orthorhombic CBTSe (Ama2), (001) biaxial strain, ε = -3%; DFT-PBE (remark: doubtful); hole mass (harmonic mean over directions) 1.166 m_e
hexagonal Na2SeO (P-6m2); SevenNet-0 (machine-learned potential); volume 18.6 Å³ per atom
orthorhombic HfTi2Si3 (Cmmm), at 12 GPa; DFT-PBEsol; longest distance from Ti to its first shell of neighbours 2.746 Å; change in volume -7.431 %
tetragonal Pb3SnHf2O9 (P4/mmm); DFT-PBEsol; volume 13.8 Å³ per atom
bulk Janus 3R-MoSSe, uniaxially strained by -2% along [11-20]; PBE+D3(BJ); volume 18.1 Å³ per atom
tetragonal K3Fe2NiF9 (P4/mmm); PBE+U; energy of formation -2.76 eV per atom
W3Co8Al (R3m); DFT-PBEsol; density of states within about 0.4 eV of the Fermi level 1.427 states/eV per atom; spin polarisation near the Fermi level -20.59 %; largest spin moment on one atom 0.827 μB
rhombohedral ordered Ge0.75Si0.25O2 (R-3), (0001) biaxial strain, ε = +2.4%; DFT-PBEsol; strain normal to the (0001) plane -1.339 %
tetragonal Mo2Co2Ni (I4/mmm), (110) biaxial strain, ε = +1.5%; CHGNet 0.3.0 (machine-learned potential); energy relative to the unstrained cell 2.094 meV/atom; mean in-plane stress, positive in tension 1.662 GPa
rhombohedral NaBiSSe (R3m); DFT-PBE; energy of formation -0.74 eV per atom
monoclinic Hf4PtSi3 (Pm), (001) biaxial strain, ε = +4.5%; DFT (r2SCAN); density of states within about 0.2 eV of the Fermi level 0.574 states/eV per atom
rhombohedral bismuth telluride (R-3m), (0001) biaxial strain, ε = -0.8%; GFN1-xTB (tight binding) (remark: without LO-TO splitting); top optical phonon 178 cm⁻¹ [expt.: unstrained Bi2Te3 (rhombohedral tetradymite-type, R-3m): highest zone-centre phonon = 138.7 cm⁻¹ (single crystal, 15 K, polarized Raman)]
monoclinic SnSSe (C2/m), uniaxially strained by -1% along [010]; PBE+D3(BJ); longest distance from S to its first shell of neighbours 2.604 Å; mean transverse strain 0.299 %
rhombohedral Cs4CdNi3F12 (R-3m), (0001) biaxial strain, ε = +2.4%; DFT-PBEsol; volume 16.8 Å³ per atom [expt.: unstrained Cs4CdNi3F12 (R-3m): volume = 16.70 Å³/atom (diffraction)]
hcp Ru (P63/mmc), -0.5% biaxial strain in the (0001) plane; EAM (force field); volume 13.5 Å³ per atom [expt.: unstrained Ru (P63/mmc): volume = 13.55 Å³/atom (diffraction)]
trigonal ordered Sc0.5In0.5N (P3m1); DFT-PBEsol; bulk modulus 139 GPa